First-principles data

TaNbCo3Ru [P2/c, No. 13] ((2,2) superlattice) was studied in PET-OMat-S (machine-learned potential), where its ΔEf equals -0.16 eV per atom.

Within LDA+SOC, W3Au [Pm-3n, No. 223] is found to have a N(E) within ~0.4 eV of EF of 0.719 states/eV per atom.

Within PBEsol, NiSi [Pmmn, No. 59] is found to have a N(E) within ~0.4 eV of EF of 0.280 states/eV per atom.

Within evGW0@PBEsol, a 2D form of Ca2In2S5 (bilayer, 0° twist, S over deeper-lying S) is found to have a calculated VBM–CBM gap of 2.27 eV.

A sheet of SnHgSe2 (two layers, parallel, Se over Se) was studied in r2SCAN+D3(BJ), where its unit cell dimension a equals 4.206 Å, its nearest-neighbor distance averaged over all atoms equals 2.673 Å, its z_max − z_min of the atomic positions equals 13.79 Å and its distance between the centres of the two layers equals 8.726 Å.

CeZrS4 [P4/mmm, No. 123] ((1,1) superlattice) was studied in PBEsol, where its ΔEf equals -1.56 eV per atom.

Within WC, Ca4CdSn2 [R-3m, No. 166] is found to have a N(E) within ~0.4 eV of EF of 0.256 states/eV per atom.

Within PET-OMat-S (machine-learned potential), MgMnSe2 [P4/nmm, No. 129] ((2,2) superlattice) (remark: not the ground state) is found to have a bulk elastic modulus of 64 GPa.

FrKAgAuTe2 [P3m1, No. 156] ((1,1) superlattice) was studied in PBEsol, where its ΔEf equals -0.60 eV per atom.

hcp Al [P63/mmc, No. 194] was studied in LDA, where its bulk elastic modulus equals 80 GPa. When Al (Fm-3m) is measured, the bulk modulus is 75.5 GPa (99.996% purity).

Cr3Fe3N2 [P312, No. 149] ((2,2) superlattice) was studied in r2SCAN, where its magnetization M equals 1.12 μ_B/atom.

BiNbO4 [Cmc21, No. 36] was studied in r2SCAN, where its ΔEf equals -2.33 eV per atom.

Within vdW-DF3-opt1, PtAu5 [P4/mmm, No. 123] is found to have a calculated VBM–CBM gap of 0.00 eV.

Cu3AsSe2S2 [Cmm2, No. 35] ((1,1) superlattice) was studied in MACE-MPA-0 (machine-learned potential), where its average volume per atom equals 20.4 A^3/atom.

A 2D form of NpO2F2 was studied in LDA+U, where its largest single-site spin moment (m_max) equals 1.132 μB.

Within r2SCAN, ordered Mg0.5Cd0.5Te [P4/mmm, No. 123] ((1,1) superlattice) is found to have a theoretical density of 5.946 g/cm^3, a nearest-neighbor distance averaged over all atoms of 3.013 Å, a unit cell dimension a of 4.261 Å, a c of 6.030 Å, a mean nearest-neighbour (NN) distance of cadmium for a coordination number of 6 of 3.013 Å and a mean nearest-neighbour (NN) distance of magnesium for a coordination number of 6 of 3.013 Å.

CuInSeS [Pmm2, No. 25] ((3,3) superlattice) was studied in PBEsol, where its bulk elastic modulus equals 69 GPa.

Within BEEF-vdW, Sc4CoZnAl2 [R-3m, No. 166] is found to have a N(E) within ~0.4 eV of EF of 0.564 states/eV per atom, a DOS spin polarization near EF of 13.02 % and a largest single-site spin moment (m_max) of 1.121 μB.

Ta8MnFeP2 [P422, No. 89] ((1,1) superlattice) was studied in MACE-MPA-0 (machine-learned potential), where its bulk elastic modulus equals 269 GPa.

PrFeGe3 [I4mm, No. 107] was studied in PBEsol, where its average volume per atom equals 17.6 A^3/atom.

Within r2SCAN, MgZn3Hg2TeSSe4 [Cm, No. 8] ((1,1) superlattice) is found to have an effective mass of electrons of 0.10 mₑ.

La2MgPb [Fm-3m, No. 225] was studied in HSE06, where its ΔEf equals -0.48 eV per atom.

Nb5RuSi2 [P-4m2, No. 115] was studied in MACE-MPA-0 (machine-learned potential), where its average volume per atom equals 16.2 A^3/atom.

scheelite-type CaMoO4 was studied in MS2, where its calculated VBM–CBM gap equals 3.61 eV. Experimentally, CaMoO4 (I41/a) has a band gap of 4.5 eV (tetragonal scheelite, single crystal, optical absorption).